First-principles data

Task: estimate the HSE result for BaAl₂As₂O₇ [R32].
Answer: theoretical minimum direct band gap 5.72 eV

Task: estimate the HSE result for elpasolite K₂LiInF₆.
Answer: theoretical minimum direct band gap 7.87 eV and theoretical SOC-corrected band gap 7.86 eV

In the lab, GaN (P63mc) shows a band gap of 3.39 eV (300 K) and a band gap of 3.45 eV (wurtzite, 298 K).
Task: estimate the HSE result for gallium mononitride.
Answer: theoretical minimum direct band gap 3.20 eV and theoretical SOC-corrected band gap 3.19 eV

Task: estimate the r²SCAN+U result for the magnesium nickel fluoride MgNi₂F₆ [P3̄1m].
Answer: theoretical minimum direct band gap 5.31 eV

Experiment gives Y1.5In0.5O3 (alloy, Ia-3) a band gap of 4.7 eV (film, UV-vis transmission).
Q: What does HSE give for the yttrium indium oxide Y₃InO₆ [Ia3̄]?
A: The theoretical minimum direct band gap is 4.06 eV.

Q: What does HSE give for ZnAlSbTe [Pmm2]?
A: The theoretical minimum direct band gap is 1.54 eV.

Task: estimate the HSE result for TiNb3O6 [R-3].
Answer: theoretical minimum direct band gap 1.53 eV

When LiYO2 (phase not stated) is measured, the density is 4.12 g/cm³.
Q: What does HSE give for monoclinic LiYO2 [P21/c]?
A: The theoretical minimum direct band gap is 5.79 eV, the theoretical SOC-corrected band gap is 5.79 eV, the ρ is 4.11 g cm⁻³ and the energy relative to the most stable decomposition products is 11 meV/atom.

Q: What does r²SCAN+U give for the cesium potassium manganese fluoride Cs₂KMnF₆ [I4/mmm]?
A: The theoretical minimum direct band gap is 1.77 eV and the theoretical SOC-corrected band gap is 1.74 eV.

Task: estimate the HSE result for the cerium protactinium oxide CePa₂O₇ [R3̄m].
Answer: theoretical minimum direct band gap 3.23 eV, ρ 8.92 g cm⁻³ and energy relative to the most stable decomposition products 0 meV/atom

Task: estimate the HSE result for NaY(PO₄)F [C2/m].
Answer: theoretical minimum direct band gap 7.59 eV

Q: What does HSE give for half-Heusler YPdSb?
A: The theoretical minimum direct band gap is 1.35 eV.

Task: estimate the HSE result for ordered Hg₀.₅Cd₀.₅Te [R3m].
Answer: theoretical minimum direct band gap 0.59 eV

Task: estimate the HSE result for Rb2SiAs2 [Ibam].
Answer: theoretical minimum direct band gap 2.06 eV

Q: What does HSE give for KCaSiO₃(OH) [P2₁]?
A: The theoretical minimum direct band gap is 6.19 eV.

Task: estimate the HSE result for CdIn₂GeN₄ [I4̄2m].
Answer: theoretical minimum direct band gap 1.15 eV

Task: estimate the HSE result for bismuth magnesium titanate [R3].
Answer: theoretical minimum direct band gap 4.07 eV

Q: What does HSEsol give for the lead zirconium oxide PbZrO₄ [I4₁/a]?
A: The theoretical minimum direct band gap is 3.25 eV, the ρ is 8.56 g cm⁻³ and the energy relative to the most stable decomposition products is 46 meV/atom.

Q: What does HSE give for CuGaGeS₄ [I4̄]?
A: The theoretical minimum direct band gap is 2.76 eV.

Q: What does HSE give for alpha-zinc pyrovanadate [C2/c]?
A: The theoretical minimum direct band gap is 4.15 eV.

Experiment gives CuCrS2 (R3m) a smallest direct gap of 1.21 eV (nanostructure, UV-vis-NIR absorption).
Q: What does HSE give for copper chromium disulfide [R3m]?
A: The theoretical minimum direct band gap is 2.21 eV.

When MnWO4 (P2/c) is measured, the density is 7.1 g/cm³ (huebnerite).
Q: What does HSE give for manganese tungsten oxide [P2/c]?
A: The theoretical minimum direct band gap is 3.63 eV, the ρ is 7.23 g cm⁻³ and the energy relative to the most stable decomposition products is -82 meV/atom.

Task: estimate the HSE result for murdochite-type Ni₆MnO₈.
Answer: theoretical minimum direct band gap 3.87 eV, ρ 6.17 g cm⁻³ and energy relative to the most stable decomposition products -7 meV/atom

Task: estimate the HSE result for euclase (BeAlSiO₄(OH)).
Answer: theoretical minimum direct band gap 7.71 eV